compound	symmetry	case	measured	functional	remark	result
Y2PdMn3Sn4	P-4m2	-	-	PBEsol	-	volume 21.0 Å³ per atom
V5MoFe4	P4/mmm	-	-	rVV10	-	lowest optical phonon at the zone centre (negative if imaginary) 65.66 cm⁻¹
C4H4O2	P-1	at 4 GPa	-	GLLB-SC	-	hole mass (harmonic mean over directions) 2.653 m_e
Bi3SbTe6	R-3m	R-3m order with 17% unlike pairs	-	LDA	doubtful: it includes the strain energy of another functional's geometry	formation energy -0.19 eV per atom
antifluorite magnesium methanide	-	-2.25% equibiaxial strain in (001), other strain components zero	-	PBEsol	-	hole mass (harmonic mean over directions) 0.683 m_e; energy relative to the unstrained cell 12.80 meV/atom; mean in-plane stress, positive in tension -7.146 GPa
MnB2	P6/mmm	-	ordered moment 2.6 μB (powder, for Mn, neutron diffraction)	WC	-	density of states within about 0.4 eV of the Fermi level 0.272 states/eV per atom; largest spin moment on one atom 2.144 μB; magnetocrystalline anisotropy (positive for an easy axis) -0.025 meV/atom; magnetocrystalline anisotropy per volume (positive for an easy axis) -0.538 MJ/m³; orbital moment of the most magnetic element 0.012 μB
Mg6Si2NF	Fm-3m	-0.8% biaxial strain in the (111) plane	-	SG4	-	volume 15.3 Å³ per atom
Ba2UCrO6	Fm-3m	-	-	r2SCAN	-	volume 14.4 Å³ per atom
MgGeP2	I-42d	+1% biaxial strain in the (001) plane	-	PBEsol+D3	-	electron effective mass 0.35 electron masses
TaW5Mo	Fmm2	-4.5% (001) biaxial strain	-	EAM (force field)	-	volume 15.2 Å³ per atom
Y2CuAgSe4	C2/m	C2/m order with 0% unlike pairs	-	HSE06	-	density 5.536 g/cm³; mean distance to the nearest neighbour 2.624 Å; lattice constant a 13.44 Å; lattice constant b 8.301 Å; lattice constant c 9.855 Å; β of the conventional cell 133.4 °
B19 TiPt	Pmma	-1% (100) biaxial strain	-	r2SCAN	-	longest distance from Pt to its first shell of neighbours 2.948 Å; strain normal to the (100) plane 0.857 %
SbGaO3	R3m	-	-	r2SCAN	-	hole mass (harmonic mean over directions) 1.595 m_e
Ti6Y2N	P-3m1	-	-	r2SCAN	-	density of states within about 0.2 eV of the Fermi level 1.018 states/eV per atom
Ba2SbVN4	P4mm	-	-	r2SCAN	-	volume 17.0 Å³ per atom
FeSi-type chromium monosilicide	-	-1.5% (111) biaxial strain	unstrained CrSi (P213): volume 12.33 Å³/atom (diffraction)	PBEsol	-	volume 11.5 Å³ per atom
GaB3N4	Imm2	at 6 GPa	-	r2SCAN+D3(BJ)	-	electron effective mass 0.43 electron masses
Mg2Zn2SiGeO8	Cm	at 12 GPa	-	PBEsol	-	hole mass (harmonic mean over directions) 1.687 m_e
M-carbon (C)	-	-	C (diamond, Fd-3m): cohesive energy 711 kJ/mol (0 K)	AFQMC	-	cohesive energy 7.321 eV/atom
ZrP2O6H2	P-3m1	-1.6% biaxial strain in the (0001) plane	-	HSE06+D3	-	strain normal to the (0001) plane 2.553 %
GaVSe4	P1	-	-	PBEsol	-	formation energy -0.43 eV per atom
Co4PtNiAl2	Cmmm	-	-	MACE-MPA-0 (machine-learned potential)	-	lowest optical phonon at the zone centre (negative if imaginary) 51.97 cm⁻¹
Hf2Sn3S10	C2/m	-	-	rev-vdW-DF2	-	formation energy -0.95 eV per atom
GaBSbAs	Pmm2	-	-	PET-MAD-S 1.6 (machine-learned potential)	-	volume 20.4 Å³ per atom
bcc aluminium	-	under 5 GPa pressure	Al (Fm-3m) at ambient pressure: volume 16.41 Å³/atom (diffraction)	OFR2	-	volume 15.3 Å³ per atom
CaMg5As4	P-3m1	-	-	BLYP	-	volume 23.5 Å³ per atom
Ir5GaAl4	P4/mmm	lattice parameters set to Co5GaAl4 values	-	LAK	-	density of states within about 0.2 eV of the Fermi level 0.160 states/eV per atom
Fe14AlGe	Cmmm	-	-	HSE06	-	density of states within about 0.4 eV of the Fermi level 0.402 states/eV per atom; spin polarisation near the Fermi level -42.95 %; largest spin moment on one atom 3.086 μB
MgZn4S3Te2	R3m	-	-	PET-OMat-S (machine-learned potential)	-	formation energy -0.67 eV per atom
C8H10ClN3O	P-1	at 1 GPa	C8H10ClN3O (P-1) at ambient pressure: volume 10.06 Å³/atom (150 K, diffraction)	PET-OMAD-S+D3(BJ) (machine-learned potential)	doubtful: it relaxed to a cell whose proportions differ from the given one's by over 8%	volume 8.9 Å³ per atom
Sr2ZnO3	P-3m1	-	-	LDA	-	electron effective mass 0.32 electron masses
Ta7Pd	Pm-3	-	-	SevenNet-0 (machine-learned potential)	-	lowest optical phonon at the zone centre (negative if imaginary) 89.44 cm⁻¹